| Formula | Space group | Functional | Calculated least direct gap [eV] | measured |
|---|---|---|---|---|
| BiTeBr | P3m1 | HSE06 | 1.73 | smallest direct gap = 0.59 eV (absorption edge) |
| ZnMg₃S₄ | Cmmm, #65 | HSE06 | 2.57 | - |
| Th₂N₂Te₃ | Immm, #71 | HSE06 | 0.54 | - |
| SnCl₂ (stannous chloride) | Cm, #8 | HSE06 | 3.85 | SnCl2 (Pnma): band gap = 3.9 eV (300 K, diffuse reflectance) |
| Sc₂K₂GeSe₅ | R3m, #160 | HSE06 | 2.47 | - |
| CoYLiH₅ | P4/nmm, #129 | HSE06 | 1.36 | - |
| GaAsO₄ (gallium arsenate) | C2/m, #12 | r2SCAN+U | 2.11 | - |
| CoCaO₃ | Fdd2, #43 | r²SCAN | 0.38 | - |